Simulation summary

PBEsol+D3(BJ) predicts that UPd2Al3 in #191 (remark: not the ground state) has a density of states within about 0.4 eV of the Fermi level of 1.279 states/eV per atom, a spin polarisation near the Fermi level of 63.08 % and a largest spin moment on one atom of 1.832 μB. In the lab, it shows an ordered moment of 0.85 μB (hexagonal, for U).
HSE06 predicts that CaPd2SiP in #107 has a density of states within about 0.4 eV of the Fermi level of 0.334 states/eV per atom.
r2SCAN+D3(BJ) predicts that a neutral S-site vacancy (site 5 of 5) in TaW3S5Se3 in #6 (supercell of 24 atoms) (remark: doubtful: the average over energy may be far from the value at the Fermi level itself, and can even change the other way) has a density of states within about 0.4 eV of the Fermi level of 0.129 states/eV per atom.
GGA-PBEsol predicts that Sn3Si2 in #74 has a density of states within about 0.4 eV of the Fermi level of 0.134 states/eV per atom.
HSE12s predicts that a neutral Zn-site vacancy (next to 5 Cu and 3 Ni) in NiCu2Zn3 in #164 (supercell of 36 atoms) has a density of states within about 0.4 eV of the Fermi level of 0.277 states/eV per atom.
optPBE-vdW predicts that Y3NiGa3Sn2 in #157 has a density of states within about 0.4 eV of the Fermi level of 0.472 states/eV per atom.
BLYP gives Sn replacing Sb in Y2Pd6Sb3 in #157 (site fraction 1/9) a density of states within about 0.4 eV of the Fermi level of 0.444 states/eV per atom.
r²SCAN gives a neutral Si antisite on the Sn site (site 1 of 2) in SnSi5 in #156 (supercell of 36 atoms) a density of states within about 0.4 eV of the Fermi level of 0.069 states/eV per atom.
HSE03 gives Sc6AlGaO2 in #69 a density of states within about 0.4 eV of the Fermi level of 0.438 states/eV per atom, a shear modulus (Hill average) of 37.94 GPa, a Young's modulus (Hill average) of 100.8 GPa, a highest zone-centre vibration of the computed cell of 524.2 cm⁻¹, an energy of mixing from Sc3GaO and Sc3AlO in the Pmmm structure of 1.670 meV/atom and a Poisson's ratio (Hill average) of 0.328.
GGA-PBEsol predicts that a neutral Se self-interstitial in Ba3MgY3Se8 in #166 (supercell of 30 atoms) has a density of states within about 0.4 eV of the Fermi level of 0.227 states/eV per atom.
r²SCAN predicts that Ba2PdAg3Sb4 in #115 (remark: doubtful) has a density of states within about 0.4 eV of the Fermi level of 0.382 states/eV per atom.
HSE06 gives MgHfPt14 in #123 a density of states within about 0.4 eV of the Fermi level of 0.765 states/eV per atom.
r²SCAN gives a neutral O interstitial in Sr2Pd3AgBi4 in P-4m2 (30-atom cell) a density of states within about 0.4 eV of the Fermi level of 0.406 states/eV per atom.
HSE12s gives ScHf2Co4Si4 in #12 a density of states within about 0.4 eV of the Fermi level of 0.333 states/eV per atom.
r2SCAN+SOC gives In replacing Al in Sr2PdZnAl6 in #148 (site fraction 1/24) a density of states within about 0.4 eV of the Fermi level of 0.260 states/eV per atom.
r²SCAN gives V5Pd7 in #12 a density of states within about 0.4 eV of the Fermi level of 0.947 states/eV per atom.
GGA-PBEsol predicts that a neutral Ni-site vacancy in WPt6Ni in #123 (supercell of 32 atoms) has a density of states within about 0.4 eV of the Fermi level of 1.000 states/eV per atom, a spin polarisation near the Fermi level of -11.43 % and a largest spin moment on one atom of 0.694 μB.
rMS-RPBEl gives Sr substituting for Ba in BaAg2Sb2 in Cmme (1 in 6) a density of states within about 0.4 eV of the Fermi level of 0.302 states/eV per atom.
WC gives Sr replacing Ba in Ba2Mg6In in #12 (site fraction 1/8) a density of states within about 0.4 eV of the Fermi level of 0.614 states/eV per atom.
r²SCAN predicts that Au2CuPbTe4 in #42 has a density of states within about 0.4 eV of the Fermi level of 0.517 states/eV per atom.
r²SCAN gives TiMo5Ir2 in #115 a density of states within about 0.4 eV of the Fermi level of 0.929 states/eV per atom.
rVV10 gives HfZrNb2S8 in C2/m a density of states within about 0.4 eV of the Fermi level of 0.387 states/eV per atom.
GGA-PBEsol predicts that Mn replacing Cr in WCr4Al in #216 (site fraction 1/16) has a density of states within about 0.4 eV of the Fermi level of 0.760 states/eV per atom.
GGA-PBEsol predicts that a neutral Ta-site vacancy (site 2 of 5) in Ta5Nb3C4 in #8 (supercell of 36 atoms) has a density of states within about 0.4 eV of the Fermi level of 0.470 states/eV per atom.
GGA-PBEsol gives La replacing Sc in ScTaAl4 in #216 (site fraction 1/4) a density of states within about 0.4 eV of the Fermi level of 0.365 states/eV per atom.
r²SCAN gives a neutral F-site vacancy (6-fold site) in Rb2PdF5 in #123 (supercell of 32 atoms) a density of states within about 0.4 eV of the Fermi level of 0.093 states/eV per atom.
TM gives LaRhSb2 in #12 a density of states within about 0.4 eV of the Fermi level of 0.744 states/eV per atom.
HISS gives a neutral Ti antisite on the Si site (site 3 of 3) in Ti4Si3Ge in #10 (supercell of 32 atoms) a density of states within about 0.4 eV of the Fermi level of 0.376 states/eV per atom.
GGA-PBEsol predicts that a neutral Ni vacancy (6-fold site) in LaNi4Au in P-6m2 (36-atom cell) has a density of states within about 0.4 eV of the Fermi level of 1.033 states/eV per atom, a spin polarisation near the Fermi level of -20.90 %, a net spin moment of the cell of 4.498 μB and a largest spin moment on one atom of 0.236 μB.
HSE06 gives a neutral Y antisite on the Ir site in Mg3Y4Ir in #123 (supercell of 32 atoms) a density of states within about 0.4 eV of the Fermi level of 0.685 states/eV per atom.
MVS predicts that ScSn2Ge in Cmcm has a density of states within about 0.4 eV of the Fermi level of 0.285 states/eV per atom.
r²SCAN predicts that Zr2NiSi3 in #69 has a density of states within about 0.4 eV of the Fermi level of 0.260 states/eV per atom.